Computed values

- ZrTiSi2 (010) surface in P21/m, 5.5 Å thick film: PBE (remark: doubtful: it includes the strain energy of another functional's geometry) E_surf 1.8 J/m²
- TiNbGe4 in Amm2, (010) surface, 9.3 Å film: r2SCAN (remark: doubtful: it includes the strain energy of another functional's geometry) E_surf 1.4 J/m²
- V2CrTa3C6 in P-6: LDA ΔEf 0.0 eV atom⁻¹
- AuIn2, slab cut parallel to the (110) plane, thickness of about 9 Å, with substitution of the outermost Au by Pt: WC DOS near EF (about ±0.2 eV) 0.450 states/eV per atom
- Ca2Au2Pb (100) surface in P4/mbm, 7.9 Å thick film: LDA (remark: doubtful: it includes the strain energy of another functional's geometry) E_surf 1.0 J/m²
- Ba2SrHf2TiO9 in Cmmm: PBE V/N 14 Å³/atom
- PtSeTe in P3m1, 2D form, 2-layer stack: PBE DOS near EF (about ±0.2 eV) 0.346 states/eV per atom
- Hf3SnO8 in I-42m: PBE V/N 12 Å³/atom
- hexagonal WO3 (11-20) surface in P6/mmm, 8.7 Å thick film: MACE-MPA-0 (machine-learned potential) E_surf 1.4 J/m²
- Ga4C in R-3m: PBEsol calculated energy gap 0.0 eV
- Ta4N4SeS3 in I4mm: PBEsol ΔEf -1.0 eV atom⁻¹
- Si-I: LDA V/N 20 Å³/atom; vs experiment: volume 20.02 Å³/atom (298 K, diffraction)